Compound, Space group, System, Functional, Remark, Result, measured
mitrofanovite Pt3Te4, -, -, PBE+D3(BJ), -, average DOS within approximately ±0.2 eV of the Fermi level 0.328 states/eV per atom, -
WS2, -, "sheet, -0.5% uniaxial strain along a shortest lattice vector", Stillinger-Weber (force field), -, lowest optical-branch frequency at the BZ center (negative for an imaginary mode) 276.8 1/cm, -
lithium manganese arsenate (LiMnAsO4), "I-4, No. 82", [001] axis strained uniaxially by -1.6%, PET-OMat-S (machine-learned potential), -, V/N 14.2 Å³ per atom, -
ordered Ba0.5Sr0.5Zr0.5Ti0.5O3, "Pmm2, No. 25", -, DFT-HSE06, -, computed E_gap 3.95 eV, -
C, Fd-3m, -, GW (G0W0@PBE), -, computed E_gap 5.58 eV, "band gap = 5.5 eV (diamond, bulk)"
MnTe, P63/mmc, +3.6% biaxial strain in the (0001) plane, TPSS, doubtful, average DOS within approximately ±0.2 eV of the Fermi level 0.244 states/eV per atom, -
fluorite-type cobalt disilicide, "Fm-3m, No. 225", -, DFT-PBE, -, lowest optical-branch frequency at the BZ center (negative for an imaginary mode) 324.1 1/cm, -
ordered Ge0.5Si0.5O2, "Cmmm, No. 65", [100] axis strained uniaxially by -0.8%, PBE+D3, -, V/N 8.8 Å³ per atom, -
Co3 P2 Zr1, "P6/mmm, No. 191", -, PET-OMat-S (machine-learned potential), -, bulk modulus K 198 GPa, -
Ag1 Al1 Co1 Ti1, "Pmmm, No. 47", -, LAK, -, average DOS within approximately ±0.2 eV of the Fermi level 0.792 states/eV per atom; mean Fermi velocity ⟨v_F⟩ 3.137 10⁵ m/s, -
B2 MgAg, -, -, DFT-r2SCAN, -, elastic stiffness coefficient c44 55.02 GPa; Poisson's ratio (Hill) 0.306; longitudinal wave velocity of the polycrystalline aggregate 4.314 km/s; transverse wave speed c_T in a polycrystalline solid 2.280 km/s; Debye temperature (elastic) 289.7 K, "C44 = 47.55 GPa (beta', single crystal, 300 K)"
ψ-Au3In2, -, -, DFT-r2SCAN, -, average DOS within approximately ±0.2 eV of the Fermi level 0.249 states/eV per atom, -
Co1 K2 O4 Zn2, "C2/c, No. 15", -, DFT-r2SCAN, -, maximum local spin moment 2.580 Bohr magnetons, -
ordered Hf0.25Ti0.75O2, "P-4m2, No. 115", constrained to the HfZr3O8 lattice, DFT-PBEsol, -, average nearest-neighbor distance 1.978 angstrom; avg. NN distance at the Ti site (4 neighbors) 1.966 angstrom, -
Mo1 O6 Te1, "P4/mmm, No. 123", -, CHGNet 0.3.0 (machine-learned potential), -, elastic stiffness coefficient c44 49.31 GPa; Poisson's ratio (Hill) 0.264; longitudinal wave velocity of the polycrystalline aggregate 7.946 km/s; transverse wave speed c_T in a polycrystalline solid 4.498 km/s; Debye temperature (elastic) 614.9 K, -
MnP-type platinum silicide, -, shear strain of +4.5% between the [001] and [100] directions, DFT-PBE, -, computed E_gap 0.00 eV, "unstrained PtSi (B31, Pnma): band gap = 0 eV (a metal, no gap)"
wurtzite GaSb, P63mc, -, PBEsol+D3(BJ), -, lowest optical-branch frequency at the BZ center (negative for an imaginary mode) 35.24 1/cm, -
ordered MoS1.5Se0.5, "P3m1, No. 156", -, r2SCAN+rVV10, -, average DOS within approximately ±0.2 eV of the Fermi level 0.411 states/eV per atom, -
Mo7W, Im-3m, -3% uniaxial strain along [001], DFT-PBEsol, -, crystal density 11.70 g cm⁻³; average nearest-neighbor distance 2.702 angstrom; shortest Mo–X distance (X in the first shell) 2.702 angstrom; d_max from Mo to its first coordination shell 2.702 angstrom; mean transverse strain ε_trans 0.817 %, -
FeB-type hafnium monosilicide, -, (001) in-plane biaxial strain of -3%, rev-vdW-DF2, -, computed E_gap 0.00 eV, -
Au1 B2 C2 In1, "P-3m1, No. 164", -, DFT-PBE, -, average DOS within approximately ±0.2 eV of the Fermi level 0.361 states/eV per atom, -
Ba3 P2 S1 Zn1, "P4/mmm, No. 123", -, DFT-PBE, -, unit-cell edge length a 4.664 angstrom; lattice parameter c 10.93 angstrom; crystal density 3.991 g cm⁻³; average nearest-neighbor distance 2.749 angstrom; shortest Ba–X distance (X in the first shell) 3.112 angstrom; d_max from Ba to its first coordination shell 3.301 angstrom, -
BAs, P63/mmc, +3% uniaxial strain along [11-20], vdW-DF, -, computed E_gap 0.35 eV, "unstrained BAs (zincblende, F-43m): band gap = 1.82 eV"
kyanite (Al2SiO5), -, [001] axis strained uniaxially by -1.5%, SevenNet-0+D3(BJ) (machine-learned potential), -, V/N 9.2 Å³ per atom, unstrained Al2SiO5 (P-1): volume = 9.17 Å³/atom (diffraction)